Calculated properties

| formula | symmetry | case | method | remark | result | measured |
|---|---|---|---|---|---|---|
| W2Fe3Si | P63/mmc | spins 120° order | AM05 | - | calculated electronic band gap 0.00 eV | - |
| Mo2CoPt2CuAl2 | P-4m2 | - | DFT (PBEsol) | - | formation enthalpy -0.17 eV atom⁻¹ | - |
| LiMnAu2 | Fm-3m | spins parallel | BEEF-vdW | - | density of states N(E) averaged over approximately E_F ± 0.4 eV 0.457 states/eV per atom; electron spin polarization in an energy window around E_F -48.61 %; maximum site-projected spin moment 4.041 μ_B | - |
| tetragonal Ta2W2Co | I4/mmm | - | r2SCAN meta-GGA | not the ground state | mass density 16.56 g cm⁻³; mean NN distance 2.702 Å; lattice constant a 3.167 Å; c lattice constant 15.77 Å; average distance from the Co site to its 8 nearest neighbors 2.694 Å | - |
| orthorhombic LuFeSi | Pnma | - | r2SCAN meta-GGA | - | θ_D from the mean sound velocity 353.6 K | - |
| trigonal KPtO6I | P312 | - | RPA@r²SCAN | doubtful: it includes the strain energy of another functional's geometry | formation enthalpy -0.74 eV atom⁻¹ | - |
| GaBAl3O8 | Cm | - | r2SCAN meta-GGA | - | cell volume per atom 9.5 Å³/atom | - |
| tetragonal PtMn | P4/mmm | - | HSE06 hybrid DFT | - | maximum site-projected spin moment 4.188 μ_B | ordered moment 4.3 μB (tetragonal, for Mn, 290 K) |
| monoclinic C18H10Se2 | P21/c | - | rVV10 | without LO-TO splitting | top zone-centre optical mode 3119 cm^-1 | - |
| orthorhombic ZrCrSi4C6 | Pmm2 | - | PBEsol+DMFT | - | largest lasting magnetic moment of any d shell in the paramagnetic regime 0.459 μ_B; largest instantaneous d-electron local moment 1.908 μ_B; mass enhancement m*/m 1.329 | - |
| tetragonal Ga2Te5 | I4/m | +1% uniaxial deformation along [100] | DFT-LDA | - | calculated direct band gap 1.017 eV | Ga2Te5 (I4/m): smallest direct gap 1.36 eV (film, optical absorption corrected for scattering) |
| rhombohedral BaB2PbO6 | R-3 | - | N12 | - | cell volume per atom 13.6 Å³/atom | - |